Calculated properties

## rhombohedral KNa2Au3SbP [#160], +0.8% (0001) biaxial strain
r²SCAN+rVV10 results
ΔE vs. the undeformed cell: 0.581 meV atom⁻¹
average of the two in-plane principal stresses (tension taken as positive): 0.469 GPa

## tetragonal KMg4Bi3 [#123]
DFT-PBEsol results
atomic volume: 31.4 Å³ per atom

## Sr2CdBi2 [Cmc21]
DFT-PBEsol results
bulk modulus K: 29 GPa

## monoclinic Pd3CuAg2O6 [#10]
DFT-PBEsol results
remark: without LO-TO splitting
highest Γ-point phonon frequency: 605 cm⁻¹

## orthorhombic Mg2Co3In [#65]
DFT-PBEsol results
atomic volume: 13.7 Å³ per atom

## orthorhombic ScPt2Ni [#65]
hybrid DFT (HSE06) results
theoretical band gap: 0.00 eV

## cubic WRu [#221]
hybrid DFT (HSE06) results
D(E) averaged from about 0.2 eV below to about 0.2 eV above E_F: 0.786 states/eV per atom
spin polarization near E_F: 38.29 %
maximum local spin moment: 0.876 μB

## cubic Cr3Al [#225]
OFR2 results
remark: doubtful
total magnetic moment per atom: 0.74 μB per atom

## orthorhombic ordered Ga0.5Al0.5N [#59], under 4 GPa
hybrid DFT (HSE06) results
theoretical band gap: 3.64 eV

## rhombohedral La2CaTiO6 [#148]
DFT-PBEsol results
E_form: -3.38 eV per atom

## rhombohedral ZnPbAs2 [#160]
DFT (r2SCAN) results
D(E) averaged from about 0.2 eV below to about 0.2 eV above E_F: 0.107 states/eV per atom

## rhombohedral CaHOF [#160], +0.8% (0001) biaxial strain
DFT (r2SCAN) results
lowest optical phonon frequency at Γ (imaginary shown as negative): 239.5 cm⁻¹
average electronic part of the relative permittivity: 2.167
long-wavelength index of refraction (isotropic average): 1.472
linear birefringence (e-ray index minus o-ray index): -0.057

## chalcopyrite CuGaSe2 [#122], -1.6% axial strain in the [100] direction
DFT-PBEsol results
remark: without LO-TO splitting
highest Γ-point phonon frequency: 246 cm⁻¹
lab value: unstrained CuGaSe2 (I-42d): highest zone-centre phonon 257 cm⁻¹ (polarised infrared reflectivity)

## CaLa2Zn [P4/mmm], -0.8% biaxial strain in the (100) plane
DFT (r2SCAN) results
lowest optical phonon frequency at Γ (imaginary shown as negative): 70.09 cm⁻¹

## orthorhombic Ga5AlP4Sb2 [#25], +0.75% (001) biaxial strain
DFT-PBEsol results
atomic volume: 22.9 Å³ per atom

## rhombohedral Ni3AgAu2In6 [#148], +1.5% (0001) biaxial strain
DFT (r2SCAN) results
D(E) averaged from about 0.4 eV below to about 0.4 eV above E_F: 0.444 states/eV per atom
ΔE vs. the undeformed cell: 3.985 meV atom⁻¹
average of the two in-plane principal stresses (tension taken as positive): 2.155 GPa

## monoclinic Al3Ga2NPAs3 [#8]
hybrid DFT (HSE06) results
atomic volume: 19.6 Å³ per atom

## rhombohedral Ti3Mo3Sb2 [#155]
HISS results
atomic volume: 16.3 Å³ per atom

## monoclinic B2AlInPAs3 [#8]
LAK results
remark: doubtful: it includes the strain energy of another functional's geometry
energy of mixing ΔE_mix (reference states: B2Al2PAs3 and B2In2PAs3, both in space group Cm): 8.255 meV atom⁻¹

## Ba2Zn3Si [P-6m2]
hybrid DFT (HSE06) results
theoretical band gap: 0.00 eV

## hexagonal NbB4 [#194]
SCAN results
atomic volume: 8.7 Å³ per atom

## tetragonal Mg2SiGeAs4 [#82]
hybrid DFT (HSE06) results
E_form: -0.38 eV per atom

## monoclinic Ag2HgGeS2Te2 [#5]
LC-ωPBE results
atomic volume: 26.2 Å³ per atom

## tetragonal Ba2YO4 [#139]
HSEsol results
theoretical band gap: 0.00 eV

## tetragonal Ga2Te3 [#109], +1.5% (001) biaxial strain
DFT (r2SCAN) results
out-of-plane strain normal to (001): -0.673 %

## monoclinic BeMn4Se2Te3 [#8]
hybrid DFT (HSE06) results
remark: not the ground state
atomic volume: 27.9 Å³ per atom

## Cu6In2N [Fm-3m]
SG4 results
theoretical band gap: 0.00 eV

## hexagonal Ca3AuAl3Ge2 [#189]
DFT (r2SCAN) results
remark: doubtful
electrical resistivity at 300 K: 47.7 μΩ-cm

## hexagonal ordered Ti0.5Hf0.5S2 [#187]
r²SCAN+D3(BJ) results
E_form: -1.51 eV per atom

## cubic Ti3InN [#221], ε = +4.5% along [001], all other strain components zero
MACE-MPA-0 (machine-learned potential) results
lowest optical phonon frequency at Γ (imaginary shown as negative): 119.8 cm⁻¹

## tetragonal Sr2IrCoSi2 [#115]
DFT-PBEsol results
bulk modulus K: 40 GPa

## tetragonal Cu2ZnSiO4 [#82]
DFT-PBEsol results
atomic volume: 11.0 Å³ per atom